Simulation summary

Q: What does r2SCAN meta-GGA give for MoSiGe in P3212, trigonal (pressurized to 6 GPa)?
A: The average volume per atom is 14 Å³/atom.

Q: What does DFT (PBEsol) give for hexagonal ZnS (pressurized to 6 GPa) (remark: without LO-TO splitting)?
A: The top zone-centre optical mode is 370 cm-1.
Experiment gives ZnS (F-43m) at ambient pressure a highest zone-centre phonon of 277 cm⁻¹ (Raman scattering at room temperature).

Q: What does HSE06 hybrid DFT give for NbZr2CN2 in Imm2, orthorhombic?
A: The theoretical band gap is 0.0 eV.

Q: What does HSE06 hybrid DFT give for SrNiGeZn2 in Cmcm, orthorhombic (remark: doubtful)?
A: The electronic density of states near the Fermi level (within about 0.2 eV) is 0.303 states/eV per atom.

Task: estimate the r2SCAN meta-GGA result for SrAuSb in P-6m2, hexagonal (uniaxial strain ε = +0.8% along [11-20]).
Answer: theoretical band gap 0.0 eV

Task: estimate the RPA@r2SCAN result for Ti3MoC2As2 in P3m1, trigonal.
Answer: ΔEf -0.8 eV per atom

Task: estimate the DFT (PBEsol) result for Y3AlO in Pm-3m, cubic.
Answer: electronic density of states near the Fermi level (within about 0.2 eV) 0.554 states/eV per atom, Voigt–Reuss–Hill shear modulus 56.13 GPa, modulus of elasticity (Hill average) 139.8 GPa, elastic tensor component C11 169.7 GPa, elastic tensor component C12 52.46 GPa and elastic tensor component C44 54.53 GPa

Task: estimate the HSE06+BSE result for ordered Al0.5In0.5O in I4mm, tetragonal (uniaxially strained by +2% along [110], zero transverse strain).
Answer: 589 nm refractive index with excitonic contributions included 2.499

Task: estimate the PET-OMAD-S (machine-learned potential) result for ordered Si0.5Sn0.5 in Pnnm, orthorhombic.
Answer: bulk modulus 58 GPa

Q: What does DFT (PBEsol) give for LuScO3 in P21/m, monoclinic?
A: The ΔEf is -3.5 eV per atom.

Task: estimate the HSE06 hybrid DFT result for ordered Cd0.6Hg0.4Te in R3m, rhombohedral.
Answer: theoretical minimum direct band gap 0.634 eV and hole conductivity effective mass (directional harmonic mean) 0.132 m₀

Q: What does PET-OMAD-S (machine-learned potential) give for Sr3SnSe4 in Pm-3m, cubic?
A: The Voigt–Reuss–Hill shear modulus is 26.07 GPa, the modulus of elasticity (Hill average) is 66.28 GPa, the highest Γ-point phonon frequency of the simulation cell is 156.5 cm-1, the Poisson's ratio (Hill) is 0.271, the polycrystalline longitudinal sound velocity is 4.075 km/s and the shear sound speed (polycrystalline) is 2.283 km/s.